* Chevrel-phase MgMo3Se4 in P-1, (100) surface: r2SCAN ionisation energy 4.43 eV
* Y$_{2}$Cu$_{2}$O$_{5}$ in Pnma, orthorhombic: HSE06 volume per atom 13.8 Å^3/atom; vs measured: volume = 13.77 Å³/atom (diffraction)
* Lu$_{4}$Sn$_{3}$O$_{12}$ in P-1, triclinic, carriers: electrons: HSE06 with spin-orbit coupling where it matters, at 300 K m*$_{DOS}$,e (HSE06) 0.38 mₑ
* Na$_{3}$Y$_{4}$AgSe$_{6}$S$_{2}$ in P2/m, monoclinic: r2SCAN volume per atom 25.0 Å^3/atom
* Pb3SnTe4 in P4/mmm: r2SCAN+rVV10 shear modulus μ 28 GPa, Young modulus 70 GPa
* Mg$_{2}$SnI$_{6}$ in R3m, rhombohedral, (0001) facet: r2SCAN+rVV10 (remark: may be polar) E$_{surf}$ 0.18 J/m^2
* ordered GaSb$_{0.5}$As$_{0.5}$ in Pmc2$_{1}$, orthorhombic: r2SCAN+rVV10 volume per atom 25.4 Å^3/atom
* BaLa$_{2}$MgSe$_{5}$ in I4/mcm, tetragonal: HSE06 volume per atom 28.0 Å^3/atom